- rhombohedral antimony tritelluride (R$\bar{3}$m, rhombohedral), (0001) plane strained biaxially by -4.5%, remaining dimensions unchanged: DFT-LDA (remark: without LO-TO splitting) top optical phonon 177 cm-1; vs experiment: unstrained Sb2Te3 (R-3m): highest zone-centre phonon = 166.4 cm⁻¹ (Raman)
- Sn2HfRuO6 (Fm-3m): SevenNet-l3i5 (machine-learned potential) (remark: without LO-TO splitting) top optical phonon 845 cm-1
- molybdenum(IV) selenide, sheet, biaxial in-plane strain ε = +0.5%: GFN1-xTB (tight binding) (remark: without LO-TO splitting) top optical phonon 300 cm-1
- ZrTaSi2 (Immm): DFT (PBE) (remark: without LO-TO splitting) top optical phonon 357 cm-1
- H2TaNbO6 (R3): MACE-MPA-0 (machine-learned potential) (remark: without LO-TO splitting) top optical phonon 1251 cm-1
- fluorite thorium oxide, ε$_{biax}$ = -2% in the (001) plane: DFT (PBEsol) (remark: without LO-TO splitting) top optical phonon 483 cm-1; vs experiment: unstrained ThO2 (Fm-3m): highest zone-centre phonon = 465.7 cm⁻¹ (Raman)
- cubic Al$_{7}$Mo (Pm$\bar{3}$, cubic): PET-MAD-S 1.6 (machine-learned potential) (remark: without LO-TO splitting) top optical phonon 524 cm-1
- cubic HfPtSi (F$\bar{4}$3m, cubic): LAK (remark: without LO-TO splitting) top optical phonon 256 cm-1